[PBEsol] zinc-blende indium phosphide [F-43m], -1.5% uniaxial strain along [110], other dimensions held: calculated smallest direct gap = 0.578 eV [expt.: unstrained InP (zincblende, F-43m): band gap = 1.42 eV]
[r2SCAN] ordered In0.75Ga0.25N [P3m1], +1.5% biaxial strain in the (0001) plane: calculated smallest direct gap = 0.275 eV
[optB88-vdW] Ge6SSe2Te3 [C2], -1% biaxial strain in the (001) plane (remark: doubtful: the gap is so narrow that the bands may be crossed or inverted): calculated smallest direct gap = 0.157 eV
[HSE06@PBE] CdSiMoO6 [P312], +3.6% uniaxial strain along [1-100], other dimensions held: calculated smallest direct gap = 3.842 eV
[vdW-DF-C09] GaN [P-6m2] (remark: doubtful: it relaxed to a cell whose proportions differ from the given one's by over 8%): calculated smallest direct gap = 1.313 eV [expt.: GaN (2H, P63mc): band gap = 3.39 eV (direct)]
[HSE06@PBE] tin monoxide, isolated sheet, +4% uniaxial strain in its plane, at right angles to a shortest lattice vector, other dimensions held: calculated smallest direct gap = 3.551 eV
[LDA] Pb3ZrSn2O9 [P4/mmm]: calculated smallest direct gap = 2.548 eV
[PBE0] ordered Ga0.6Al0.4Sb [R3m]: calculated smallest direct gap = 1.288 eV [expt.: Ga0.6Al0.4Sb (alloy, F-43m): band gap = 1.16 eV (300 K, cast ingot, p-type 8.6e17 to 2.8e18 cm-3, optical)]
[HSE06@PBE] Cd4Zn2SeS5 [P3m1]: calculated smallest direct gap = 1.603 eV
[GW (G₀W₀@PBE)] ordered W0.5Mo0.5O3 [Amm2], at 6 GPa: calculated smallest direct gap = 2.400 eV
[HSE06] MoS2, sheet, +1.6% uniaxial strain in its plane, at right angles to a shortest lattice vector, other dimensions held: calculated smallest direct gap = 2.046 eV
[r2SCAN] Sr2HfPbO6 [Fm-3m], on the lattice of Sr2TiPbO6: calculated smallest direct gap = 4.069 eV